Simulation summary

When Ti$_{2}$AlC MAX phase in P6$_{3}$/mmc (+1% (0001) biaxial strain) is calculated with PBEsol, the ab-plane electron-phonon resistivity at 300 K is 8.733 uOhm cm, the phonon-limited resistivity along the c axis at 300 K is 33.69 uOhm cm, the electron-phonon coupling constant λ is 0.155 and the conduction-electron mean free path at 300 K is 15.47 nm. Measurements on unstrained Ti2AlC (P63/mmc) find a resistivity of 40 μΩ cm (ceramic) and a resistivity of 22.7 μΩ cm (ceramic).
When Be in P63/mmc is calculated with r²SCAN (remark: doubtful), the ab-plane electron-phonon resistivity at 300 K is 2.889 uOhm cm. As measured, it has a resistivity of 3.21 μΩ cm (in the basal plane, 293 K, critical evaluation of published data).
When intermetallic AlCu in P6$_{3}$/mmc is calculated with r²SCAN, the ab-plane electron-phonon resistivity at 300 K is 8.450 uOhm cm, the phonon-limited resistivity along the c axis at 300 K is 6.810 uOhm cm, the electron-phonon coupling constant λ is 0.263 and the conduction-electron mean free path at 300 K is 19.36 nm. When AlCu (C2/m) is measured, the resistivity is 8.7 μΩ cm (295 K). When AlCu (body-centered orthorhombic) is measured, the resistivity is 11.4 μΩ cm.
When hexagonal close-packed lutetium is calculated with r²SCAN, the ab-plane electron-phonon resistivity at 300 K is 73.16 uOhm cm, the phonon-limited resistivity along the c axis at 300 K is 31.54 uOhm cm, the electron-phonon coupling constant λ is 0.656 and the conduction-electron mean free path at 300 K is 2.293 nm. As measured, Lu (P63/mmc) has a resistivity of 76.6 μΩ cm (in the basal plane, 295 K, handbook value), a resistivity of 34.7 μΩ cm (single crystal, along c, 298 K) and an electron–phonon coupling constant of 0.31.
We ran r²SCAN on intermetallic WMo$_{3}$ in P4/mmm and found that its ab-plane electron-phonon resistivity at 300 K is 6.311 uOhm cm, its phonon-limited resistivity along the c axis at 300 K is 6.699 uOhm cm, its electron-phonon coupling constant λ is 0.371 and its conduction-electron mean free path at 300 K is 13.11 nm.
We ran PBEsol on titanium aluminide in P-6m2 and found that its ab-plane electron-phonon resistivity at 300 K is 41.71 uOhm cm, its phonon-limited resistivity along the c axis at 300 K is 72.10 uOhm cm, its electron-phonon coupling constant λ is 1.187 and its conduction-electron mean free path at 300 K is 2.053 nm. In the lab, TiAl (P4/mmm) shows a resistivity of 31 μΩ cm (295 K). In the lab, TiAl (phase not stated) shows a resistivity of 48.5 μΩ cm (fused sample).
We ran r²SCAN on B2 LuAu in Pm-3m (+1.5% (001) biaxial strain) and found that its ab-plane electron-phonon resistivity at 300 K is 18.93 uOhm cm, its phonon-limited resistivity along the c axis at 300 K is 19.17 uOhm cm, its electron-phonon coupling constant λ is 0.506 and its conduction-electron mean free path at 300 K is 6.055 nm.
We ran r²SCAN on Ag in Fm-3m (-1.5% biaxial strain in the (001) plane) and found that its ab-plane electron-phonon resistivity at 300 K is 1.707 uOhm cm, its phonon-limited resistivity along the c axis at 300 K is 1.729 uOhm cm, its electron-phonon coupling constant λ is 0.136 and its conduction-electron mean free path at 300 K is 50.98 nm. Experimentally, unstrained Ag (Fm-3m) has a resistivity of 1.59 μΩ cm (DC), a resistivity of 1.6 μΩ cm (300 K) and an electron–phonon coupling constant of 0.1 (empirical, from tunnelling, Tc and specific heat).
We ran PBEsol on fcc Ir in Fm-3m (-1.5% biaxial strain in the (001) plane) and found that its ab-plane electron-phonon resistivity at 300 K is 4.068 uOhm cm, its phonon-limited resistivity along the c axis at 300 K is 3.902 uOhm cm, its electron-phonon coupling constant λ is 0.384 and its conduction-electron mean free path at 300 K is 9.730 nm. Experimentally, unstrained Ir (Fm-3m) has a resistivity of 4.71 μΩ cm (wrought metal), a resistivity of 5.3 μΩ cm (298 K, near room temperature) and an electron–phonon coupling constant of 0.34 (by McMillan's formula, from Tc and Debye temperature with mu* = 0.13).
We ran r²SCAN on AlB2-type TaB2 in P6/mmm and found that its ab-plane electron-phonon resistivity at 300 K is 11.69 uOhm cm, its phonon-limited resistivity along the c axis at 300 K is 11.72 uOhm cm, its electron-phonon coupling constant λ is 1.115 and its conduction-electron mean free path at 300 K is 5.580 nm. In the lab, it shows a resistivity of 32.5 μΩ cm (298 K, probably sintered sample) and a resistivity of 14 μΩ cm.
When Zr2CN in P-6m2 is calculated with PBEsol, the ab-plane electron-phonon resistivity at 300 K is 28.67 uOhm cm, the phonon-limited resistivity along the c axis at 300 K is 18.80 uOhm cm, the electron-phonon coupling constant λ is 0.391 and the conduction-electron mean free path at 300 K is 8.184 nm.
When TiNbN$_{2}$ (titanium niobium nitride) in P-6m2 (in the TiMoN$_{2}$ lattice) is calculated with r²SCAN, the ab-plane electron-phonon resistivity at 300 K is 40.06 uOhm cm, the phonon-limited resistivity along the c axis at 300 K is 74.35 uOhm cm, the electron-phonon coupling constant λ is 0.616 and the conduction-electron mean free path at 300 K is 3.283 nm.
We ran r²SCAN on bcc vanadium (+1% uniaxial strain parallel to [001]) (remark: doubtful) and found that its ab-plane electron-phonon resistivity at 300 K is 30.10 uOhm cm, its phonon-limited resistivity along the c axis at 300 K is 30.45 uOhm cm, its electron-phonon coupling constant λ is 1.858 and its conduction-electron mean free path at 300 K is 1.348 nm. Experiment gives unstrained V (Im-3m) a resistivity of 19.9 μΩ cm (293 K) and an electron–phonon coupling constant of 0.6 (empirical, from tunnelling or Tc measurements). Experiment gives unstrained V (bcc, Im-3m) a resistivity of 20 μΩ cm (300 K).
When gamma-molybdenum monocarbide is calculated with PBEsol, the ab-plane electron-phonon resistivity at 300 K is 7.230 uOhm cm, the phonon-limited resistivity along the c axis at 300 K is 8.527 uOhm cm, the electron-phonon coupling constant λ is 0.174 and the conduction-electron mean free path at 300 K is 23.28 nm. In the lab, MoC (hexagonal) shows a resistivity of 50 μΩ cm. In the lab, MoC (phase not stated) shows an electron–phonon coupling constant of 0.67.
We ran r²SCAN on epsilon-titanium dihydride and found that its ab-plane electron-phonon resistivity at 300 K is 22.85 uOhm cm, its phonon-limited resistivity along the c axis at 300 K is 21.02 uOhm cm, its electron-phonon coupling constant λ is 0.241 and its conduction-electron mean free path at 300 K is 7.909 nm. As measured, TiH2 (Fm-3m) has a resistivity of 71 μΩ cm (polycrystal, 298 K, AC impedance at 10 Hz).
When D022 niobium trialuminide (external pressure of 15 GPa) is calculated with r²SCAN (remark: doubtful), the ab-plane electron-phonon resistivity at 300 K is 14.18 uOhm cm, the phonon-limited resistivity along the c axis at 300 K is 13.00 uOhm cm, the electron-phonon coupling constant λ is 0.044 and the conduction-electron mean free path at 300 K is 72.83 nm.
When CaSi2 in I41/amd is calculated with PBEsol, the ab-plane electron-phonon resistivity at 300 K is 22.75 uOhm cm, the phonon-limited resistivity along the c axis at 300 K is 42.38 uOhm cm, the electron-phonon coupling constant λ is 0.404 and the conduction-electron mean free path at 300 K is 8.418 nm. In experiments on CaSi2 (3-layer polytype, R-3m), the resistivity is 33.2 μΩ cm (polycrystal, 273 K). In experiments on CaSi2 (6-layer polytype, R-3m), the resistivity is 56 μΩ cm (single crystal, 295 K).
When hcp hafnium (+2% (0001) biaxial strain) is calculated with PBEsol, the ab-plane electron-phonon resistivity at 300 K is 31.36 uOhm cm, the phonon-limited resistivity along the c axis at 300 K is 31.54 uOhm cm, the electron-phonon coupling constant λ is 0.436 and the conduction-electron mean free path at 300 K is 4.727 nm. As measured, unstrained Hf (P63/mmc) has an electron–phonon coupling constant of 0.34 (by McMillan's formula). As measured, unstrained Hf (hexagonal, P63/mmc) has a resistivity of 32 μΩ cm (single crystal, in the basal plane, 273 K) and a resistivity of 32.7 μΩ cm (single crystal, along c, 273 K).
When ditantalum silicide in I4/mcm is calculated with r²SCAN, the ab-plane electron-phonon resistivity at 300 K is 43.27 uOhm cm, the phonon-limited resistivity along the c axis at 300 K is 26.97 uOhm cm, the electron-phonon coupling constant λ is 0.401 and the conduction-electron mean free path at 300 K is 5.171 nm. Measurements on it find a resistivity of 124 μΩ cm (C16).
When NbSiAs in P4/nmm is calculated with PBEsol (remark: doubtful), the ab-plane electron-phonon resistivity at 300 K is 35.65 uOhm cm, the phonon-limited resistivity along the c axis at 300 K is 47.47 uOhm cm, the electron-phonon coupling constant λ is 0.164 and the conduction-electron mean free path at 300 K is 14.40 nm. As measured, NbSiAs (P4/nmm) has a resistivity of 410 μΩ cm (300 K).
When WP in P-6m2 is calculated with r²SCAN, the ab-plane electron-phonon resistivity at 300 K is 12.61 uOhm cm, the phonon-limited resistivity along the c axis at 300 K is 7.542 uOhm cm, the electron-phonon coupling constant λ is 0.310 and the conduction-electron mean free path at 300 K is 10.64 nm. As measured, WP (Pnma) has an electron–phonon coupling constant of 0.453 (single crystal, by McMillan's formula, McMillan formula). As measured, WP (orthorhombic MnP-type (B31), Pnma) has a resistivity of 40 μΩ cm (single crystal, 295 K, four-probe resistivity).
When intermetallic LaZn$_{5}$ in P6/mmm is calculated with r²SCAN, the ab-plane electron-phonon resistivity at 300 K is 37.77 uOhm cm, the phonon-limited resistivity along the c axis at 300 K is 22.39 uOhm cm, the electron-phonon coupling constant λ is 0.546 and the conduction-electron mean free path at 300 K is 6.331 nm.
When intermetallic BaAu$_{2}$ in P6/mmm is calculated with r²SCAN, the ab-plane electron-phonon resistivity at 300 K is 15.42 uOhm cm, the phonon-limited resistivity along the c axis at 300 K is 31.67 uOhm cm, the electron-phonon coupling constant λ is 0.286 and the conduction-electron mean free path at 300 K is 13.77 nm.
We ran r²SCAN on NaCl-type yttrium arsenide (-4.5% (001) biaxial strain) and found that its ab-plane electron-phonon resistivity at 300 K is 20.17 uOhm cm, its phonon-limited resistivity along the c axis at 300 K is 29.74 uOhm cm, its electron-phonon coupling constant λ is 0.100 and its conduction-electron mean free path at 300 K is 33.34 nm.